Computed values

Al1 As1 O4 (I-4, No. 82) by r2SCAN0 -> cell volume per atom 16 Å³/atom [expt.: Al1 As1 O4 (P3121): volume = 13.63 Å³/atom (293 K, diffraction)]
Ba3 Na4 O15 V4 (R-3m, No. 166) by r2SCAN+U -> ρ_calc 3.61 g/cc, energy above the lowest-energy combination of other phases 84 meV atom⁻¹
BiCdSe2I (C2/m) by r2SCAN+rVV10 -> ΔEf -0.6 eV/atom
Ba1 O1 S1 Zn1 (Cmcm, No. 63) by HSE06 -> cell volume per atom 20 Å³/atom [expt.: volume = 19.47 Å³/atom (240 K, diffraction)]